Simulation summary

According to PBE, ScAs (scandium arsenide) in Fm-3m (on the lattice of HoAs) (remark: without LO-TO splitting) has a highest phonon wavenumber at q = 0 (without LO–TO splitting) of 142 cm⁻¹. At the rev-vdW-DF2 level, WVS2Te2 in P-6m2 shows a theoretical band-gap energy of 0.0 eV. At the rVV10 level, a freestanding sheet of ordered MoS0.25Te1.75 shows a density of electronic states g(E) within roughly 0.2 eV on either side of the Fermi level of 0.301 states/eV per atom. At the SCAN level, AlCNi3 in Pm-3m shows a density of electronic states g(E) within roughly 0.2 eV on either side of the Fermi level of 0.385 states/eV per atom. When Ba2BiTaO6 (R-3) is measured, the band gap is 3.2 eV (film, 40 nm, optical absorption). According to rSCAN, Ba2BiTaO6 in C2/m has a theoretical smallest direct gap of 2.835 eV. According to r2SCAN+SOC, delta-tantalum nitride in Fm-3m (remark: doubtful) has a density of electronic states g(E) within roughly 0.2 eV on either side of the Fermi level of 0.367 states/eV per atom. According to PBE, ordered W0.5Mo0.5 in Cmmm (+2% biaxial strain in the (001) plane, other dimensions held) has an average distance from each atom to its closest neighbor of 2.762 angstrom, a shortest bond length from Mo to its first coordination sphere of 2.756 angstrom and a distance from molybdenum to the furthest atom in its first coordination sphere of 2.805 angstrom. At the revPBE level, a freestanding sheet of CdBrI (+0.8% biaxial strain in its plane) shows a theoretical band-gap energy of 2.8 eV. According to WC, cubic zirconium nitride (+2.4% biaxial strain in the (001) plane) (remark: without LO-TO splitting) has a highest phonon wavenumber at q = 0 (without LO–TO splitting) of 509 cm⁻¹. At the PBEsol level, Ti8CN3 in C222 (+3% biaxial strain in the (001) plane, other dimensions held) shows an average distance from each atom to its closest neighbor of 2.071 angstrom, a shortest bond length from C to its first coordination sphere of 2.087 angstrom and a distance from carbon to the furthest atom in its first coordination sphere of 2.113 angstrom. At the TPSS level, BiTaO4 (bismuth tantalate) in Cmmm (remark: doubtful: it includes the strain energy of another functional's geometry) shows an E_form of -2.1 eV per atom. At the PBE level, MnCoPtPd in Pmm2 (-1.5% uniaxial strain along [100]) shows a lattice parameter a of 2.709 angstrom, a b lattice parameter of 3.732 angstrom, a c of 5.481 angstrom, a crystal density of 12.45 g/cm³, an average distance from each atom to its closest neighbor of 2.670 angstrom and a shortest bond length from Mn to its first coordination sphere of 2.691 angstrom. At the MACE-MPA-0 (machine-learned potential) level, LiBiHf2O6 in R3 shows a mean atomic volume of 13 Å3/atom. According to MACE-MPA-0 (machine-learned potential), PtPdGeSi in Pmc21 has an E_form of -0.5 eV per atom. According to PBE, dolomite-type BaB2SnO6 has a mean atomic volume of 13 Å3/atom. According to PBEsol, LiCuClBr in P3m1 has a theoretical smallest direct gap of 1.273 eV. At the optB88-vdW level, purple plague (AuAl2) (+1% uniaxial strain along [111], other dimensions held) shows a lowest ω_opt(Γ) (< 0 if imaginary) of 206.3 cm⁻¹. At the PBEsol level, PbFe2O4 in Ama2 (remark: not the ground state) shows an E_form of -1.1 eV per atom. According to GLLB-SC, GeSi2O6 in C2 has a theoretical band-gap energy of 8.1 eV. At the r2SCAN level, Sc5InN6 in P-3m1 shows a theoretical smallest direct gap of 1.651 eV. At the PBE level, RuNbMo2O10 in P4mm (remark: doubtful) shows a mean atomic volume of 14 Å3/atom. At the rev-vdW-DF2 level, GeBi2Te4 in R-3m (at 1.5 GPa) shows an electron effective mass m* of 0.12 m_e. According to PBEsol, Sn3GeO8 in Cm has a mean atomic volume of 13 Å3/atom. At the PBEsol level, Co5AuSn2 in Amm2 shows a crystal density of 11.36 g/cm³, an average distance from each atom to its closest neighbor of 2.527 angstrom, a lattice parameter a of 4.245 angstrom, a b lattice parameter of 5.559 angstrom, a c of 9.035 angstrom and a mean distance d_avg of the 12 nearest atoms from the Co site of 2.659 angstrom.